Computed values

With r2SCAN+rVV10, we obtain for Cs6CaS4 in P63mc (300 K) a lattice thermal conductivity within one 100 nm grain (a) of 0.38 W/(m K), a lattice thermal conductivity within one 100 nm grain (b) of 0.38 W/(m K) and a lattice thermal conductivity within one 100 nm grain (c) of 0.36 W/(m K).
With r2SCAN meta-GGA, we obtain for ordered Hf0.25Zr0.75O2 in I-42m (remark: signs depend on the cell's orientation) a second-harmonic coefficient (d14) of -0.53 pm/V.
With r2SCAN meta-GGA, we obtain for LiNbO3-type ZnGeO3 in R3c a refractive indices for light polarised (across c) of 2.080 and a refractive indices for light polarised (along c) of 2.055.
Calculations on AgAlTeSe in I212121 (at 300 K) with r2SCAN+rVV10 yield a frequency below which heat is carried (50%) of 31 cm-1 and a frequency below which heat is carried (90%) of 121 cm-1.
Calculations on Li2PdP2O7 in Imma with r2SCAN meta-GGA yield a highest phonon frequency of 1237 cm-1, a highest longitudinal phonon frequency at gamma of 1236 cm-1, a mean phonon frequency of 496 cm-1, a Debye temperature of the mean phonon frequency of 951 K, a widest phonon gap of 140 cm-1 and a zero point energy of 92.2 meV/atom.
Calculations on AgCd2InSe4 in I-42m with r2SCAN+rVV10 yield a rms displacement along one axis at 298 K (Ag) of 0.193 Å, a rms displacement along one axis at 298 K (Cd) of 0.154 Å, a rms displacement along one axis at 298 K (In) of 0.131 Å and a rms displacement along one axis at 298 K (Se) of 0.135 Å.
Calculations on free carriers (electrons) in Rb2Pt(CN)4 in Imma with r2SCAN + SOC yield a Seebeck coefficient at 300 K (doping 1e+18 per cm³) of -486 μV/K, a Seebeck coefficient at 300 K (doping 1e+19 per cm³) of -292 μV/K, a Seebeck coefficient at 300 K (doping 1e+20 per cm³) of -131 μV/K and a Seebeck coefficient at 300 K (doping 1e+21 per cm³) of -30 μV/K.
With HSE06 + SOC, we obtain for SnS in Cmcm a undoped conductivity over relaxation time (a, 900 K) of 0.0036 ×10¹⁸ per Ω m s, a undoped conductivity over relaxation time (b, 900 K) of 0.0046 ×10¹⁸ per Ω m s and a undoped conductivity over relaxation time (c, 900 K) of 0.0021 ×10¹⁸ per Ω m s.
Calculations on SnGe4O9 in C2 with r2SCAN meta-GGA yield an electronic permittivity of 3.73, an ionic permittivity of 15.9, a refractive index of 1.93, a birefringence of 0.081, a reflectance below the gap of 0.101 and an electronic polarisability of 20.4 Å³ per formula unit.
With r2SCAN meta-GGA, we obtain for Bi7Ta3O18 in P1 (remark: signs depend on the cell's orientation) a Pockels coefficient (r33) of 3.73 pm/V, a Pockels coefficient (r42) of 3.39 pm/V, a Pockels coefficient (r12) of 3.27 pm/V, a Pockels coefficient (r11) of 2.97 pm/V, a Pockels coefficient (r62) of -1.87 pm/V and a Pockels coefficient (r61) of 1.60 pm/V.
With r2SCAN meta-GGA, we obtain for LiGaRh4O8 in F-43m a largest longitudinal e of 0.05 C/m², a largest longitudinal d of 0.4 pC/N, a largest shear d of 0.7 pC/N, a size of hydrostatic d of 0.0 pC/N, a largest longitudinal g of 4.3 mV m/N and a largest thickness coupling k2 of 0.0 %.
Calculations on holes in NaAsS2 in P21/c with r2SCAN + SOC yield a Seebeck coefficient at 900 K (doping 1e+18 per cm³) of 777 μV/K, a Seebeck coefficient at 900 K (doping 1e+19 per cm³) of 582 μV/K, a Seebeck coefficient at 900 K (doping 1e+20 per cm³) of 385 μV/K and a Seebeck coefficient at 900 K (doping 1e+21 per cm³) of 193 μV/K.
Calculations on BaRhAsO6 in P312 with r2SCAN meta-GGA yield an isochoric specific heat at 298 K of 0.405 J/(g K).
With r2SCAN meta-GGA, we obtain for LuAlSi in Cmcm a highest phonon energy of 47 meV.
Calculations on Na8SnP4 in Fd-3m (300 K) with r2SCAN meta-GGA yield a frequency below which heat is carried (50%) of 30 cm-1 and a frequency below which heat is carried (90%) of 124 cm-1.
Calculations on Ba3SnP3 in P21/c with r2SCAN + SOC (remark: The undoped crystal's own electrons and holes change the coefficient by 10 μV/K or more up to 10¹⁸ per cm³ at 900 K, and the second set's often at heavier doping and lower temperature too. Those values hang on the gap, and on giving electrons and holes the same relaxation time. r2SCAN usually makes a gap too narrow. HSE06 gives these bands a gap of 1.37 eV) yield a undoped conductivity over relaxation time (best conducting, 600 K) of 0.00052 ×10¹⁸ per Ω m s, a undoped conductivity over relaxation time (best conducting, 900 K) of 0.024 ×10¹⁸ per Ω m s, a undoped conductivity over relaxation time (second, 600 K) of 0.00027 ×10¹⁸ per Ω m s, a undoped conductivity over relaxation time (second, 900 K) of 0.014 ×10¹⁸ per Ω m s, a undoped conductivity over relaxation time (third, 600 K) of 0.00011 ×10¹⁸ per Ω m s and a undoped conductivity over relaxation time (third, 900 K) of 0.0051 ×10¹⁸ per Ω m s.
Calculations on CaMo3(BO3)4 in C2 with r2SCAN+U yield a vibrational free energy (50 K) of 98 meV/atom, a vibrational free energy (100 K) of 97 meV/atom, a vibrational free energy (200 K) of 90 meV/atom, a vibrational free energy (298 K) of 77 meV/atom, a vibrational free energy (600 K) of 8 meV/atom and a vibrational free energy (1000 K) of -134 meV/atom.
With HSE06 + SOC, we obtain for holes in Sr2SnS4 in Ama2 a Seebeck coefficient at 600 K (doping 1e+18 per cm³) of 734 μV/K, a Seebeck coefficient at 600 K (doping 1e+19 per cm³) of 536 μV/K, a Seebeck coefficient at 600 K (doping 1e+20 per cm³) of 339 μV/K and a Seebeck coefficient at 600 K (doping 1e+21 per cm³) of 150 μV/K.
With r2SCAN meta-GGA, we obtain for face-centered cubic Ni (300 K) a median free path (heat carriers) of 21 nm, a median speed (heat carriers) of 2.6 km/s and a median lifetime (heat carriers) of 6.2 ps.
With r2SCAN meta-GGA, we obtain for ZnIrTeO6 in P-31c a rms displacement at 298 K (Zn, c) of 0.093 Å, a rms displacement at 298 K (Zn, perpendicular to c) of 0.085 Å, a rms displacement at 298 K (Ir, c) of 0.064 Å, a rms displacement at 298 K (Ir, perpendicular to c) of 0.052 Å, a rms displacement at 298 K (Te, c) of 0.066 Å and a rms displacement at 298 K (Te, perpendicular to c) of 0.055 Å.
With r2SCAN+rVV10 and r2SCAN, we obtain for CuAlGeTe4 in I-4 an electron Frohlich coupling of 0.172, an electron polaron binding of 4.2 meV, an electron polaron mass of 0.40 m_e, a hole Frohlich coupling of 0.174, a hole polaron binding of 4.3 meV and a hole polaron mass of 0.36 m_e.
With r2SCAN+U, we obtain for Mg2VO3 in Immm a nearest neighbours (Mg–O) of 2.08 Å and a nearest neighbours (V–O) of 2.13 Å.
With r2SCAN meta-GGA, we obtain for YRu2Ge2 in I4/mmm an electron phonon coupling lambda of 0.30, a three lowest branches share of lambda of 40 %, a superconducting temperature of 0.00 K, a superconducting temperature anisotropic of 0.00 K, a Sommerfeld coefficient with phonon enhancement of 6.1 mJ/(K² mol of formula units) and a states of both spins at Fermi level of 0.40 per eV per atom.
Calculations on ScPSe2S2 in P-1 with r2SCAN+rVV10 yield a rms displacement at 298 K (Se, a) of 0.114 Å, a rms displacement at 298 K (Se, b) of 0.131 Å, a rms displacement at 298 K (Se, c) of 0.127 Å, a rms displacement at 298 K (S, a) of 0.106 Å, a rms displacement at 298 K (S, b) of 0.112 Å and a rms displacement at 298 K (S, c) of 0.151 Å.
Calculations on PrRhC2 in Amm2 with r2SCAN + SOC (remark: The undoped crystal's own electrons and holes change the coefficient by 10 μV/K or more up to 10²¹ per cm³ at 300 K, up to 10²¹ at 600 K and up to 10²¹ at 900 K, and the second set's often at heavier doping and lower temperature too. Those values, of which some even have their sign reversed, hang on the overlap, and on giving electrons and holes the same relaxation time. r2SCAN can close a real gap) yield a undoped Seebeck coefficient (300 K) of -7 μV/K, a undoped Seebeck coefficient (600 K) of -14 μV/K and a undoped Seebeck coefficient (900 K) of -18 μV/K.
Calculations on chalcopyrite CuInSe2 in I-42d with r2SCAN meta-GGA (remark: without LO-TO splitting) yield a highest zone-center phonon of 211 cm-1. Measurements on CuInSe2 (I-42d) find a highest zone-centre phonon of 212 cm⁻¹ (unpolarised far-infrared reflectivity).
Calculations on NaSr3Be3(BO3)3F4 in R3m with r2SCAN meta-GGA yield a calculated band gap of 5.61 eV.
With r2SCAN + SOC, we obtain for holes in olivine-type Mg2SiS4 a Seebeck coefficient at 300 K (doping 1e+18 per cm³) of 505 μV/K, a Seebeck coefficient at 300 K (doping 1e+19 per cm³) of 309 μV/K, a Seebeck coefficient at 300 K (doping 1e+20 per cm³) of 134 μV/K and a Seebeck coefficient at 300 K (doping 1e+21 per cm³) of 51 μV/K.
With r2SCAN + SOC, we obtain for holes in LaAu3Sc4O12 in Im-3 a Seebeck coefficient at 600 K (doping 1e+18 per cm³) of 798 μV/K, a Seebeck coefficient at 600 K (doping 1e+19 per cm³) of 600 μV/K, a Seebeck coefficient at 600 K (doping 1e+20 per cm³) of 401 μV/K and a Seebeck coefficient at 600 K (doping 1e+21 per cm³) of 201 μV/K.
With r2SCAN+rVV10, we obtain for RbSm2CuSe4 in Cmcm an isochoric specific heat at 298 K of 0.252 J/(g K).
With r2SCAN and r2SCAN+rVV10, we obtain for Pb2Se5 in P1 a static dielectric constant of 52.4.
With r2SCAN meta-GGA, we obtain for Pb3Zr2TiO9 in Cm an electron Frohlich coupling of 3.02, an electron polaron binding of 190 meV, a hole Frohlich coupling of 2.21, a hole polaron binding of 137 meV, a hole polaron mass of 1.2 m_e and a mean longitudinal polar phonon of 60 meV.